First-principles data

Compound  Symmetry  Case  Theory  Remark  Calculated band gap [eV]  observed
orthorhombic IrRh  #47  -  RPBE  -  0.00  -
SnSi5C6  C2  +0.8% biaxial strain in the (100) plane  PBEsol  -  1.33  -
tetragonal CdZnS$_{2}$  #115  -  HSE06  -  2.37  -
Janus SnSSe  -  ε$_{biax}$ = +1% in the (0001) plane  r2SCAN+D3(BJ)  -  1.23  SnSSe (alloy, P-3m1): band gap 1.59 eV (nanostructure, diffuse reflectance)
monoclinic ZrTi$_{2}$SnTe$_{8}$  #12  -1.5% uniaxial strain parallel to [010]  PBE+D3(BJ)  -  0.00  -
trigonal FeNi$_{5}$  #164  -2.4% uniaxial strain parallel to [0001]  PBE  -  0.00  -
tetragonal InAlP$_{2}$  #115  -  GLLB-SC  -  2.67  Al0.5In0.5P (alloy, F-43m): smallest direct gap 2.69 eV (film, 5 K)
anatase TiO$_{2}$  -  ε$_{biax}$ = -1.5% in the (001) plane  GW (G0W0 from PBEsol)  -  3.89  unstrained TiO2 (anatase, I41/amd): band gap 3.2 eV (bulk)
CdHgZn2Se4  P3m1  +3% biaxial strain in the (0001) plane, other dimensions held  PBE  doubtful: the gap is so narrow that the bands may be crossed or inverted  0.11  -
HfSn3S7Se  P3m1  -  r2SCAN+rVV10  -  0.72  -
orthorhombic ZrTiO$_{4}$  #65  +3% uniaxial strain parallel to [001]  GLLB-SC  -  4.37  unstrained ZrTiO4 (alloy, Pbcn): band gap 3.65 eV (diffuse reflectance at room temperature)
LiCuHBr  P3m1  -  PBEsol  -  0.92  -
CuPt-ordered GaAlAs$_{2}$  -  -  HSE06@PBE  -  1.38  -
Si3CGe2  P3m1  -  SCAN  -  0.00  -
monoclinic MgZn$_{3}$O$_{4}$  #8  ε$_{biax}$ = +3% in the (001) plane  PBE0@PBE  -  3.51  Mg0.25Zn0.75O (alloy, wurtzite, P63mc): band gap 3.8 eV (film, 300 K, optical absorption)
hexagonal Au$_{3}$Sn  #187  at p = 10 GPa  LAK  -  0.00  -
tetragonal HfSnO$_{4}$  #115  -  r2SCAN  -  2.25  -
SrFeOTe  Cmcm  -  PBE  -  0.00  -
orthorhombic Hf$_{3}$ZrO$_{8}$  #25  ε$_{biax}$ = +2.4% in the (100) plane  HSE06@PBE  -  6.27  -
rhombohedral Ba$_{2}$BiTaO$_{6}$  -  ε$_{biax}$ = -1% in the (0001) plane  PBEsol  -  2.47  Ba2BiTaO6 (R-3): band gap 3.2 eV (film, 40 nm, optical absorption)
monoclinic SnGeO$_{4}$  #14  -  revPBE+D3  -  0.58  -
tetragonal FeNi  #123  at the lattice parameters of FePt  WC  -  0.00  -
hexagonal Li$_{2}$Ni$_{3}$NbO$_{8}$  #186  ε$_{biax}$ = -3% in the (0001) plane  PBE  -  0.00  -
trigonal Se  #152  ε$_{biax}$ = -1.5% in the (0001) plane  PBEsol+D3(BJ)  -  0.00  unstrained Se (hexagonal, P3121): band gap 1.74 eV (300 K)